Simulation summary

Al5Cu4Ag3 (Cmm2, no. 35) (pressure: 5 GPa) was studied in DFT-PBEsol, where its lattice constant a equals 4.763 Å, its lattice constant b equals 8.326 Å, its lattice constant c equals 8.630 Å, its density equals 6.916 g/cm³, its mean distance to the nearest neighbour equals 2.492 Å and its shortest distance from Al to its first shell of neighbours equals 2.445 Å.
Lu3In2N5 (C2/m) was studied in DFT (LDA) (remark: doubtful), where its formation energy equals -1.39 eV per atom.
B2 CoFe (Pm-3m, no. 221) was studied in SCAN, where its density of states within about 0.2 eV of the Fermi level equals 0.370 states/eV per atom, its mean Fermi velocity equals 6.320 10⁵ m/s, its spin polarisation near the Fermi level equals -28.61 % and its largest spin moment on one atom equals 2.987 μB. Measurements on it find an ordered moment of 3 μB (B2, for Fe, ordered alloy, approximate value, polarised neutron diffraction).
Within DFT-PBE, Al2GaInO6 (R3, no. 146) (+1.6% (0001) biaxial strain) is found to have a volume of 10.3 Å³ per atom.
Within DFT-r2SCAN, Pb2BiNbO6 (P4/mmm) (at 4 GPa) is found to have a volume of 14.7 Å³ per atom.
Mo3Ti (Cmmm, no. 65) was studied in SevenNet-l3i5 (machine-learned potential), where its volume equals 16.0 Å³ per atom.
BiSnSbSe4 (R3m, no. 160) was studied in DFT (LDA), where its volume equals 26.8 Å³ per atom.
NbTaLi2O6 (C2, no. 5) (+1% axial strain in the [001] direction) was studied in PET-MAD-S 1.6 (machine-learned potential), where its energy relative to the unstrained cell equals 0.405 meV/atom and its uniaxial stress, positive in tension equals 1.073 GPa.
Cd5SSe2Te2 (R3m, no. 160) was studied in Stillinger-Weber (force field), where its elastic constant C44 equals 24.74 GPa.
In3GaSe3S (P3m1) (at 1 GPa) was studied in PET-OMAD-S+D3(BJ) (machine-learned potential), where its volume equals 25.0 Å³ per atom.
Within DFT-PBEsol, CaCNSb (R3m, no. 160) is found to have a formation energy of -0.04 eV per atom.
Within PBE+U, Sr4V3RuO12 (Im-3m) is found to have a formation energy of -2.75 eV per atom.
Within DFT-PBEsol, CoRuMo2Ta4 (R-3m, no. 166) (-1% (0001) biaxial strain) is found to have a strain normal to the (0001) plane of 0.981 %.
Ti2ZrHfO8 (Cmm2, no. 35) was studied in DFT-r2SCAN (remark: doubtful), where its electron effective mass equals 3.62 electron masses.
Within CHGNet 0.3.0 (machine-learned potential), NbRu2IrO8 (Imm2) (at 10 GPa) is found to have a volume of 10.9 Å³ per atom.
Zn2Hg2SeTe3 (Pm, no. 6) (-2% (001) biaxial strain) was studied in DFT-PBE, where its volume equals 30.5 Å³ per atom.
Within BLYP, a sheet of KGaSSe is found to have a density of states within about 0.2 eV of the Fermi level of 1.432 states/eV per atom.
In2SSe2 (P-6m2) was studied in DFT-PBE, where its formation energy equals -0.31 eV per atom.
AlIn2P3 (I-4m2, no. 119) was studied in PBE+D3(BJ) (remark: without LO-TO splitting), where its highest zone-center phonon equals 418 cm⁻¹.
Within DFT-r2SCAN, a sheet of ordered Mo0.25W0.75Se2 is found to have an ionization energy of 5.39 eV.
Within DFT-PBE, Hf2PbSiO8 (P2, no. 3) (remark: doubtful) is found to have a hole mass (harmonic mean over directions) of 1.909 m_e.
Ru2FeSn (Fm-3m) (-2.4% biaxial strain in the (001) plane) was studied in SevenNet-l3i5 (machine-learned potential), where its volume equals 14.7 Å³ per atom. As measured, unstrained Ru2FeSn (Fm-3m) has a volume of 14.91 Å³/atom (diffraction).
ordered Ta0.5Nb0.5 (Cmmm, no. 65) was studied in DFT-PBEsol (remark: without LO-TO splitting), where its highest zone-center phonon equals 167 cm⁻¹.
L12 TiPd3 (Pm-3m) was studied in DFT-PBEsol (remark: doubtful), where its density of states within about 0.2 eV of the Fermi level equals 0.324 states/eV per atom and its mean Fermi velocity equals 2.519 10⁵ m/s.
Within rev-vdW-DF2, SnPb4SeTe4 (R3m) is found to have a computed smallest direct gap of 0.514 eV.
Within GW (G₀W₀@PBEsol), ZrHfO4 (P-4m2) is found to have a computed band gap of 6.02 eV.
GaAlN2 (P3m1) (-1.5% uniaxial strain along [1-100]) was studied in DFT-PBE, where its lowest optical phonon at the zone centre (negative if imaginary) equals 177.2 cm⁻¹.
Within DFT-PBE, Ca2Sc2O5 (Ima2) is found to have a lowest optical phonon at the zone centre (negative if imaginary) of -102.3 cm⁻¹.
Within DFT-PBEsol, BiAgO2 (C2/m, no. 12) is found to have a hole mass (harmonic mean over directions) of 1.594 m_e.
AsVO4 (Cmcm, no. 63) was studied in WC (remark: doubtful: it includes the strain energy of another functional's geometry), where its formation energy equals -1.58 eV per atom.
Within DFT-r2SCAN, ZnMg2Si2 (P2/c, no. 13) is found to have a formation energy of 0.10 eV per atom.
Zn3Sn2As2O2 (I4/mmm, no. 139) was studied in DFT-PBEsol, where its volume equals 16.5 Å³ per atom.